Calculations on Sc4GeSe3 (Pm-3m) with r2SCAN meta-GGA yield a bulk elastic modulus of 88 GPa.
In the lab, Pb (Fm-3m) shows a bulk modulus of 45.8 GPa (293 K, typical value). Calculations on Pb (Fm-3m) with r2SCAN+rVV10 yield a bulk elastic modulus of 47 GPa.
With r2SCAN meta-GGA, we obtain for Ti8GeSi7 (P-1) a bulk elastic modulus of 152 GPa.
Calculations on MgPdBi (F-43m) with r2SCAN+rVV10 yield a bulk elastic modulus of 81 GPa.
Calculations on Sc2BiAs (P63/mmc) with r2SCAN+rVV10 yield a bulk elastic modulus of 79 GPa.
Calculations on arsenopyrite-type RuSbTe (P21/c) with r2SCAN meta-GGA yield a bulk elastic modulus of 118 GPa.
Calculations on GdV6Sn6 (P6/mmm) with r2SCAN meta-GGA yield a bulk elastic modulus of 89 GPa.
Calculations on CaFeO2 (P-42_1m) with r2SCAN meta-GGA yield a bulk elastic modulus of 103 GPa.
Calculations on YNi3 (R-3m) with r2SCAN meta-GGA yield a bulk elastic modulus of 144 GPa.
Calculations on CuAu-I-type MnPt with r2SCAN meta-GGA yield a bulk elastic modulus of 182 GPa.
Measurements on GeTe (R3m) find a bulk modulus of 49.9 GPa. With r2SCAN meta-GGA, we obtain for GeTe (Pnma) a bulk elastic modulus of 20 GPa.
In experiments on NiSi (P213), the bulk modulus is 161 GPa (powder, diamond anvil cell XRD at room temperature). With DFT (PBEsol), we obtain for B20 NiSi (P2_13) a bulk elastic modulus of 201 GPa.
With r2SCAN meta-GGA, we obtain for Ti6Re5Sn (Immm) a bulk elastic modulus of 213 GPa.
Calculations on IrSb6O12 (R-3) with r2SCAN meta-GGA yield a bulk elastic modulus of 24 GPa.
Calculations on Y2ON (R-3m) with r2SCAN meta-GGA yield a bulk elastic modulus of 164 GPa.
With r2SCAN meta-GGA, we obtain for SrNi2Ir3 (P6/mmm) a bulk elastic modulus of 195 GPa.